First-principles data

Formula, Symmetry, Case, experiment, Method, Remark, Highest-frequency Γ mode without LO–TO splitting [cm^-1]
half-Heusler LaPtBi, -, -, -, PET-OMat-S (machine-learned potential), without LO-TO splitting, 128
Sr₂MoMnO₆, P4/mmm, -, -, PET-OMat-S (machine-learned potential), without LO-TO splitting, 650
ZrTiPd₂Sn₂, P4̄m2, under an applied pressure of 6 GPa, -, DFT-PBE, without LO-TO splitting, 233
Hg6S5Se, P3m1, -, -, SevenNet-0 (machine-learned potential), without LO-TO splitting, 258
wurtzite CdS, -, -, "CdS (F-43m): highest zone-centre phonon 246 cm⁻¹ (film, 4.1 nm, 100 K, in situ resonant Raman)", DFT-r2SCAN, without LO-TO splitting, 295
cubic GaN, -, -, highest zone-centre phonon 552 cm⁻¹, revPBE, without LO-TO splitting, 547
cubic Laves phase HfNi₂, -, -, -, PET-MAD-S 1.6 (machine-learned potential), without LO-TO splitting, 340
HgPbTe₂, P4/mmm, -, -, DFT-PBEsol, without LO-TO splitting, 103
Sc2BiAlO6, R3, -, -, MACE-MPA-0 (machine-learned potential), without LO-TO splitting, 652
In₂Ga₂P₃F₃, R3, -, -, PET-MAD-S 1.6 (machine-learned potential), without LO-TO splitting, 419
NaScBi₂Sb₂, Amm2, -, -, PET-MAD-S 1.6 (machine-learned potential), without LO-TO splitting, 165
Ti₃Co₅, Im3̄m, -, -, SevenNet-l3i5 (machine-learned potential), without LO-TO splitting, 228
Hg₄S₂SeTe, P3m1, -, -, DFT-r2SCAN, without LO-TO splitting, 264
Nb₂PtNiSi₂, P2₁/m, -, -, MACE-MPA-0 (machine-learned potential), without LO-TO splitting, 367
Ba₂Pd₄PSb₃, P4mm, -, -, PET-OMat-S (machine-learned potential), without LO-TO splitting, 260
Ru₄Ir₃, R3̄m, -, -, PET-OMat-S (machine-learned potential), without LO-TO splitting, 231
wurtzite AlAs, P6₃mc, -, "AlAs (zinc blende, F-43m): highest zone-centre phonon 363 cm⁻¹ (Raman)", DFT-PBEsol, without LO-TO splitting, 357
KBiHf₂O₆, I4̄2m, -, -, DFT-PBEsol, without LO-TO splitting, 791
HfZrSnSiS₈, Pmmm, -, -, MACE-MPA-0 (machine-learned potential), without LO-TO splitting, 394
CsCl-type TiRu, -, -, -, PET-MAD-S 1.6 (machine-learned potential), without LO-TO splitting, 218
wurtzite LiCl, -, -, "LiCl (Fm-3m): highest zone-centre phonon 201 cm⁻¹ (film, far-infrared transmission)", DFT-PBEsol, without LO-TO splitting, 374
Cd₂SeTe, P3m1, -, -, LAK, without LO-TO splitting, 176
BaSr2Ti3O9, P-3m1, +2.25% biaxial strain in the (0001) plane, -, DFT-PBEsol, without LO-TO splitting, 752
Ba₂TiSnO₆, Amm2, -, -, DFT-PBEsol, without LO-TO splitting, 687
InSn, P6₃/mmc, (112̄0) in-plane biaxial strain of -0.5%, -, DFT-PBEsol, without LO-TO splitting, 127
Hg2SeTe, R3m, -, -, DFT-PBE, without LO-TO splitting, 149
InGaTe₂, I4/mcm, (001) in-plane biaxial strain of +1.2%, -, DFT-r2SCAN, without LO-TO splitting, 225
Al₆PAs₂Sb₃, P3m1, (0001) in-plane biaxial strain of +2.25%, -, PET-OMat-S (machine-learned potential), without LO-TO splitting, 414
WGeO₄, I4̄m2, -, -, PET-OMAD-S (machine-learned potential), without LO-TO splitting, 598
InAg3Li4S4, P-43m, -, -, DFT (LDA), without LO-TO splitting, 353
Co2HfSi2, I4/mmm, -, -, PET-OMAD-S (machine-learned potential), without LO-TO splitting, 527
Hf₂ZrCN₂, I4mm, -, -, MACE-MPA-0 (machine-learned potential), without LO-TO splitting, 545